We ran an optimally tuned hybrid with spin-orbit coupling on monoclinic SnSeS (No. 14) and found that its computed bandgap energy is 2.84 eV. In experiments on SnSeS (alloy, P-3m1), the band gap is 1.59 eV (nanostructure, diffuse reflectance).

When orthorhombic ZnAlPS (No. 31) is calculated with DFT-HSE06, the computed bandgap energy is 2.91 eV.

We ran DFT-HSE06 on orthorhombic Li3GaGeO5 (No. 33) and found that its computed bandgap energy is 5.29 eV.

When rhombohedral CuSbS3 (No. 148) is calculated with HSE06+D3, the computed bandgap energy is 1.10 eV.

When cubic Laves phase LaAl2 (Fd-3m) is calculated with DFT-r2SCAN, the computed bandgap energy is 0.00 eV. In the lab, LaAl2 (Fd-3m) shows a band gap of 0 eV (a metal, no gap).

We ran DD-r2SCANH with spin-orbit coupling on AuBr (P42/ncm) and found that its computed bandgap energy is 2.90 eV.

When CrB-type SrGe is calculated with r2SCAN+rVV10, the computed bandgap energy is 0.00 eV.

When Zn2SnSiP4 (I-4) is calculated with DFT-HSE06, the computed bandgap energy is 1.95 eV.

When monoclinic InGaO3 is calculated with DD-r2SCANH with spin-orbit coupling, the computed bandgap energy is 4.64 eV. Measurements on it find a band gap of 3.3 eV (β-Ga2O3 type, approximate).

When monoclinic Ba7MgSn12O32 (No. 8) is calculated with DD-r2SCANH with spin-orbit coupling, the computed bandgap energy is 5.04 eV.

When tetragonal Ag2MgSnTe4 (No. 82) is calculated with DFT-HSE06, the computed bandgap energy is 1.06 eV.

We ran r2SCAN+rVV10 on Tl6WO12 (R-3) and found that its computed bandgap energy is 0.57 eV.